DFT results

HSE06 hybrid DFT gives NiCu2Ta4 (space group Cmmm, No. 65) a formation energy from the elements of 0.03 eV per atom.

PET-OMAD-S (machine-learned potential) predicts that ZrTi2RuN4 (space group R3m) has a bulk modulus K of 260 GPa.

r2SCAN+D3(BJ) predicts that Cu2MgCa3 (space group P4/mmm, No. 123) has a formation energy from the elements of 0.00 eV per atom.

Experiment gives unstrained Rb2TeI6 (P4/mnc) an optical gap of 1.46 eV (300 K, diffuse reflectance). HSE06 hybrid DFT predicts that cubic Rb2TeI6 (in the unit cell of Cs2TeI6) has a theoretical band gap of 2.07 eV.

PET-OMat-S (machine-learned potential) predicts that Ta4N3 (space group I4/mmm) (+2.4% uniaxial strain along [001]) has a ΔE vs. the undeformed cell of 10.22 meV/atom and a σ_uniaxial (tensile > 0) of 11.06 GPa.

WC predicts that RbLiTa2O6 (space group Pmm2) (on the lattice of KLiTa2O6) has a theoretical lowest direct band-gap energy E_dir of 2.263 eV.

Experiment gives TaKO3 (Pm-3m) an electronic permittivity of 4.592 and a refractive index of 2.24 (cubic perovskite, at 633 nm, 298 K). r2SCAN+D3(BJ)-ATM gives cubic TaKO3 an orientationally averaged electronic relative permittivity εr,∞ of 4.901, a directionally averaged long-wavelength refractive index of 2.214 and an optical birefringence (extraordinary minus ordinary) of 0.000.

r2SCAN meta-GGA gives Zn2AgTa (space group P4mm, No. 99) (in the unit cell of TaCuZn2) an avg. NN distance rNN of 2.589 Å and a mean bond length between the Ag site and its 12 nearest neighbours of 2.779 Å.

HSE06 hybrid DFT predicts that AuYS2 (space group R-3m, No. 166) has a theoretical lowest direct band-gap energy E_dir of 3.605 eV.

r2SCAN+D3(BJ) predicts that HfSn2S4Se2 (space group Cm) has a formation energy from the elements of -0.91 eV per atom.

PBEsol+SOC predicts that InCu2Mg3 (space group P4/mmm, No. 123) has an average DOS within approximately ±0.2 eV of the Fermi level of 0.300 states/eV per atom.

r2SCAN meta-GGA gives InAlP2 (space group P-4m2) (+1% biaxial strain in the (001) plane) a mean atomic volume of 23.1 A^3/atom.

GGA-PBEsol gives In4As3Sb (space group R3m, No. 160) a mean atomic volume of 29.8 A^3/atom.

HSE06 hybrid DFT gives V3Ta2 (space group Fmmm, No. 69) (P = 12 GPa) a frequency of the lowest Γ-point optical mode (negative values denote imaginary frequencies) of 59.93 cm^-1.

HISS predicts that GaZnHfSc (space group P4mm, No. 99) has a theoretical band gap of 0.00 eV.

TASK gives SrAsH (space group P21/m) (-0.8% biaxial strain in the (010) plane) a theoretical band gap of 1.60 eV.

r2SCAN meta-GGA gives Al4NAs3 (space group Amm2) (+3% biaxial strain in the (010) plane) (remark: doubtful: the average over energy may be far from the value at the Fermi level itself, and can even change the other way) an average DOS within approximately ±0.2 eV of the Fermi level of 0.076 states/eV per atom.

optB86b-vdW predicts that Al3AsSb2 (space group I-4m2, No. 119) has a frequency of the lowest Γ-point optical mode (negative values denote imaginary frequencies) of 59.48 cm^-1.

r2SCAN meta-GGA gives Hg3CdSe3Te (space group Cm, No. 8) a density of 7.251 g/cm3, an avg. NN distance rNN of 2.686 Å, a unit-cell parameter a of 16.41 Å, a unit cell dimension b of 4.440 Å, a unit-cell parameter c of 7.668 Å and a conventional unit-cell parameter β of 117.8 degrees.

HSE06 hybrid DFT gives Ag3Cd (space group Pm-3m) (on the lattice of Ag3In) (remark: without LO-TO splitting) a maximum zone-center phonon frequency (no LO-TO splitting) of 140 cm^-1.

HISS gives RbH2I (space group Pmmn, No. 59) a theoretical band gap of 5.65 eV.

In experiments on unstrained CaO2 (I4/mmm), the density is 3.23 g/cm³. r2SCAN meta-GGA predicts that CaO2 (space group C2/c, No. 15) (-1.5% (001) biaxial strain) has a unit-cell parameter a of 6.995 Å, a unit cell dimension b of 3.514 Å, a unit-cell parameter c of 6.745 Å, a density of 3.276 g/cm3, an avg. NN distance rNN of 1.794 Å and a minimum first-shell distance around Ca of 2.384 Å.

GGA-PBEsol predicts that Bi2O2Se (space group I4/mmm, No. 139) (shear strain of +1.2% between the [100] and [001] directions) has a theoretical band gap of 0.44 eV.

GGA-PBEsol gives Ti2ZrSi6 (space group C222, No. 21) a theoretical band gap of 0.00 eV.

GGA-PBEsol predicts that ZnAu2LaSi (space group I-4m2, No. 119) has a formation energy from the elements of -0.61 eV per atom.

rVV10 predicts that Sb3Se2 (space group I4/mmm, No. 139) has an average DOS within approximately ±0.2 eV of the Fermi level of 0.593 states/eV per atom.

GGA-PBEsol predicts that SnCsCl3 (space group I4/mcm, No. 140) has a frequency of the lowest Γ-point optical mode (negative values denote imaginary frequencies) of -26.75 cm^-1.

DD-PBE0 gives AgKF2 (space group P6_3/mmc, No. 194) (-1.5% (11-20) biaxial strain) a theoretical band gap of 5.88 eV.

GGA-PBEsol gives Al2Rh3Mo (space group P4/mmm, No. 123) a c33 of 354.4 GPa, a c44 of 159.6 GPa, a ν_VRH of 0.263, a longitudinal acoustic velocity (polycrystalline average) of 6.681 km/s, a polycrystalline shear wave velocity of 3.788 km/s and a ΘD (elastic) of 526.8 K.

Measurements on FeBiO3 (R3c) find a volume of 12.47 Å³/atom (295 K, diffraction). PET-OMat-S (machine-learned potential) gives R-phase FeBiO3 a mean atomic volume of 12.9 A^3/atom.

HSE06 hybrid DFT predicts that Co4AlNb (space group F-43m, No. 216) (remark: doubtful; without LO-TO splitting) has a maximum zone-center phonon frequency (no LO-TO splitting) of 381 cm^-1.

HSE06 hybrid DFT predicts that Li3NbO4 (space group C2/m) has a formation energy from the elements of -2.44 eV per atom.